crystal  space group  system  theory  cell volume per atom [Å3/atom]  experiment
Y2C  Cmcm  -  PBEsol  22.8  Y2C (R-3m): volume = 22.71 Å³/atom (diffraction)
Li7O2I3  I4/mmm, no. 139  -  r2SCAN+D4  16.7  -
Ti3Ga5  Pmmm, no. 47  -  PBEsol  15.2  -
In4AlN5  R3m, no. 160  uniaxial strain ε = -1.5% along [1-100]  HISS  14.1  -